θ-TaN (+1.5% uniaxial strain along [0001]) was studied in LDA, where its volume per atom equals 10.5 A^3/atom. In the lab, unstrained TaN (P-6m2) shows a volume of 10.78 Å³/atom (diffraction).
K3OI in Pm-3m, #221 was studied in PBEsol+D3(BJ), where its volume per atom equals 27.3 A^3/atom. In experiments on it, the volume is 29.49 Å³/atom (diffraction).
Within PBE, fluorite-type AuIn2 is found to have a volume per atom of 24.9 A^3/atom. In experiments on it, the volume is 22.91 Å³/atom (diffraction).
Within PBEsol, PtS in P42/mmc (-1.5% uniaxial strain along [001]) is found to have a volume per atom of 18.3 A^3/atom. In experiments on unstrained PtS (P42/mmc), the volume is 18.36 Å³/atom (diffraction).
KTaS3 in Pm-3m, #221 was studied in LAK, where its volume per atom equals 23.2 A^3/atom.
Within PET-OMat-S (machine-learned potential), HgZnS2 in P6_3mc, #186 is found to have a volume per atom of 23.4 A^3/atom.
cubic Laves phase LaAl2 was studied in PBEsol, where its volume per atom equals 21.8 A^3/atom.
ferroelectric LiTaO3 in R3c was studied in PBEsol, where its volume per atom equals 10.5 A^3/atom. When it is measured, the volume is 10.56 Å³/atom (diffraction).
TaVN in P4/nmm, #129 was studied in RPBE, where its volume per atom equals 11.9 A^3/atom.
Within MS2, NaCl-type RbH is found to have a volume per atom of 27.1 A^3/atom. In experiments on it, the volume is 27.50 Å³/atom (diffraction).
CuZn in Fd-3m, #227 was studied in PBEsol, where its volume per atom equals 12.4 A^3/atom. When CuZn (Pm-3m) is measured, the volume is 12.77 Å³/atom (diffraction).
Within LDA, LiCu2Si in Fm-3m, #225 is found to have a volume per atom of 11.2 A^3/atom. Experimentally, it has a volume of 12.04 Å³/atom (diffraction).
SiGe in Imm2, #44 was studied in LDA, where its volume per atom equals 21.9 A^3/atom.
defect chalcopyrite CdGa2Se4 was studied in PET-OMAD-S (machine-learned potential), where its volume per atom equals 25.3 A^3/atom. In the lab, CdGa2Se4 (I-4) shows a volume of 25.28 Å³/atom (diffraction).
Within CHGNet 0.3.0 (machine-learned potential), alpha-Ti (at 3 GPa) is found to have a volume per atom of 16.8 A^3/atom. Experimentally, Ti (P63/mmc) at ambient pressure has a volume of 17.66 Å³/atom (diffraction).
Within PBE, NaScSe2 in R-3m is found to have a volume per atom of 23.4 A^3/atom.
Cd2SeS in Cm, #8 was studied in Stillinger-Weber (force field), where its volume per atom equals 26.2 A^3/atom.
YRu3B2 in P6/mmm, #191 was studied in PBEsol, where its volume per atom equals 12.9 A^3/atom. When it is measured, the volume is 13.13 Å³/atom (diffraction).
delta′-NbN was studied in vdW-DF, where its volume per atom equals 11.1 A^3/atom. In experiments on it, the volume is 10.55 Å³/atom (diffraction).
InAlP2 in P-4m2, #115 was studied in PET-OMAD-S (machine-learned potential), where its volume per atom equals 22.8 A^3/atom.
Within PBEsol, Sb2AlP3 in I-4m2, #119 is found to have a volume per atom of 24.8 A^3/atom.
Within PBEsol, Ta3Ru2Ti in P4/mmm, #123 is found to have a volume per atom of 15.9 A^3/atom.
Within PBE, B3N2As in I-4m2, #119 (+1.6% biaxial strain in the (001) plane) is found to have a volume per atom of 8.5 A^3/atom.
HfTi3N4 in Cmmm was studied in MACE-MPA-0 (machine-learned potential), where its volume per atom equals 10.2 A^3/atom.
rock-salt LiF (+0.5% uniaxial strain along [001]) was studied in PET-OMAD-S (machine-learned potential), where its volume per atom equals 8.0 A^3/atom. In the lab, unstrained LiF (Fm-3m) shows a volume of 8.17 Å³/atom (diffraction).
Within PBEsol, rock-salt AgCl is found to have a volume per atom of 20.2 A^3/atom. Measurements on it find a volume of 21.33 Å³/atom (diffraction).
NbRu2Al in Fm-3m was studied in PBEsol, where its volume per atom equals 14.4 A^3/atom. In the lab, NbRu2Al (Fm-3m) shows a volume of 14.43 Å³/atom (diffraction).
Ge2STe in R3m, #160 (-0.5% biaxial strain in the (0001) plane) was studied in rev-vdW-DF2, where its volume per atom equals 23.7 A^3/atom.
Ir3Sn2S2 in R-3m, #166 was studied in PBEsol, where its volume per atom equals 17.8 A^3/atom.
GeSiC2 in P-4m2, #115 (+1% uniaxial strain along [001]) was studied in vdW-DF-cx, where its volume per atom equals 11.4 A^3/atom.
Within AM05, YGa2 in P6/mmm, #191 (+2.4% biaxial strain in the (0001) plane) is found to have a volume per atom of 19.8 A^3/atom. As measured, unstrained YGa2 (P6/mmm) has a volume of 21.05 Å³/atom (diffraction).
Within r²SCAN+rVV10, CuAu-ordered GaAlN2 in P-4m2, #115 (+0.5% biaxial strain in the (001) plane) is found to have a volume per atom of 10.9 A^3/atom.